Simulation summary

We ran HSE06 hybrid DFT on BeH2 [I-42d] and found that its atomic volume is 8.1 Å^3/atom. Experiment gives BeH2 (Ibam) a volume of 8.09 Å³/atom (diffraction).
We ran r2SCAN meta-GGA on Cs2CuNiAs2 [P1] and found that its atomic volume is 30.8 Å^3/atom.
We ran EAM (force field) on Ta7Mo [R-3m] and found that its atomic volume is 17.7 Å^3/atom.
We ran MS1 on La8Sb5S3 [R-3m] and found that its atomic volume is 31.2 Å^3/atom.
We ran r²SCAN+rVV10 on HfMo2Ti2S5Se5 [Cm] and found that its atomic volume is 21.2 Å^3/atom.
We ran r2SCAN meta-GGA on Nb4Ru5Co [C2/m] and found that its atomic volume is 15.0 Å^3/atom.
When CsRb3Br4F4 [Amm2] is calculated with SevenNet-l3i5 (machine-learned potential), the atomic volume is 29.7 Å^3/atom.
When Zr2TaAu2 [I4/mmm] is calculated with HSE12, the atomic volume is 19.4 Å^3/atom.
We ran PET-MAD-S 1.6+D3(BJ) (machine-learned potential) on CsPbSb [Cmc21] and found that its atomic volume is 42.7 Å^3/atom.
When V3WMn4 [Pmmm] is calculated with r2SCAN meta-GGA, the atomic volume is 12.1 Å^3/atom.
When Au2Cu2Sn3Bi [P3m1] is calculated with PET-MAD-S 1.6 (machine-learned potential), the atomic volume is 21.4 Å^3/atom.
When BaIr2B2 [I4/mmm] is calculated with DFT (PBEsol), the atomic volume is 17.3 Å^3/atom.
We ran r2SCAN meta-GGA on V3Cr5C4O4 [Cm] (remark: doubtful: the cells may be in different spin or electronic states, so their differences needn't come from the stated change) and found that its atomic volume is 9.4 Å^3/atom.
We ran r²SCAN+D3(BJ) on SnGeO4 [I41md] and found that its atomic volume is 10.6 Å^3/atom.
We ran MACE-MPA-0 (machine-learned potential) on La7YO12 [Pm] and found that its atomic volume is 15.7 Å^3/atom.
When Y6PdBi2 [P-62m] is calculated with PET-MAD-S 1.6 (machine-learned potential), the atomic volume is 28.4 Å^3/atom.
We ran r²SCAN+D3(BJ) on Mg2Pd3Sn [P-3m1] and found that its atomic volume is 16.0 Å^3/atom.
We ran DFT (PBEsol) on Cd3Hg2S4Te [Imm2] and found that its atomic volume is 26.6 Å^3/atom.
We ran SevenNet-l3i5 (machine-learned potential) on FeSeO4 [Pmn21] (remark: not the ground state) and found that its atomic volume is 12.8 Å^3/atom.
We ran SevenNet-0+D3(BJ) (machine-learned potential) on BaCaF2 [R-3m] (remark: doubtful: it relaxed to a cell whose proportions differ from the given one's by over 8%) and found that its atomic volume is 26.4 Å^3/atom.
We ran HSE06 hybrid DFT on hexagonal ZrO [P-62m] and found that its atomic volume is 12.7 Å^3/atom. As measured, ZrO (Fm-3m) has a volume of 12.33 Å³/atom (diffraction).
When ZrS2 [Cmc21] is calculated with PET-OMAD-S+D3(BJ) (machine-learned potential), the atomic volume is 20.7 Å^3/atom.
We ran MACE-MPA-0 (machine-learned potential) on FeCuPd8Pt [Cm] and found that its atomic volume is 14.9 Å^3/atom.
We ran DFT (PBEsol) on In3Au2SbP4 [Cm] and found that its atomic volume is 20.2 Å^3/atom.
When Ba4SSe3 [R-3m] is calculated with PET-MAD-S 1.6 (machine-learned potential), the atomic volume is 35.6 Å^3/atom.
We ran MACE-MPA-0 (machine-learned potential) on YCo2Ge2 [P4/nmm] and found that its atomic volume is 15.9 Å^3/atom.
When vacancy-ordered double perovskite Rb2SnBr6 [Fm-3m] is calculated with r²SCAN+D3(BJ)-ATM, the atomic volume is 33.6 Å^3/atom.
We ran HSE06 hybrid DFT on Ge2N2S [Cmc21] and found that its atomic volume is 15.8 Å^3/atom.
We ran HSE06 hybrid DFT on Mg3NiO4 [Cmmm] and found that its atomic volume is 9.2 Å^3/atom.
We ran r2SCAN meta-GGA on MgCu2TiS4 [I-4] and found that its atomic volume is 19.6 Å^3/atom.
We ran PET-OMat-S (machine-learned potential) on Fe4TeSe3S4 [Cm] and found that its atomic volume is 15.9 Å^3/atom.
We ran r2SCAN meta-GGA on CeFeGe3 [Fmm2] and found that its atomic volume is 18.0 Å^3/atom.